We ran DFT-HSE06 on Mg3ZnTe4 (I-42m, tetragonal) and found that its magnetic moment per atom is 0.0 Bohr magnetons per atom.

We ran r2SCAN+rVV10 on Pb4MgO5 (I-4, tetragonal) and found that its theoretical density is 8.51 g cm⁻³, its decomposition energy (negative if stable) is 253 meV per atom and its cohesive energy is 4.19 eV atom⁻¹.

We ran DFT-r2SCAN on a hydrogen interstitial defect (H_i) in D0a NbPt3 and found that its binding energy of an extra hydrogen atom to the host lattice is -0.62 eV, its volume change on inserting one H atom is 3.0 Å3 and its ΔM_tot of the cell on adding one H atom is 0.00 μ_B.

When the (11-20) surface of Al2WO6 (P321, trigonal) is calculated with DFT-r2SCAN, the γ_surf is 1.1 J/m².

When the (01-15) surface of α-Hg (R-3m) is calculated with r2SCAN+rVV10, the γ_surf is 0.5 J/m².

When Sc7Ti22TaW3N33 (P1, triclinic) is calculated with DFT-r2SCAN, the mean atomic volume is 10 Å^3/atom.

When Sr2WO5 (Pnma, orthorhombic) is calculated with r2SCANh, the calculated direct band gap is 4.21 eV, the calculated electronic band gap E_g with SOC included is 4.16 eV, the theoretical density is 6.70 g cm⁻³ and the decomposition energy (negative if stable) is 13 meV per atom. Experimentally, Sr2WO5 (Pna21) has a band gap of 4.0 eV (powder, UV-vis diffuse reflectance).

When Sr2Hf6N9 (P-31m) is calculated with DFT-r2SCAN, the formation enthalpy is -1.8 eV atom⁻¹.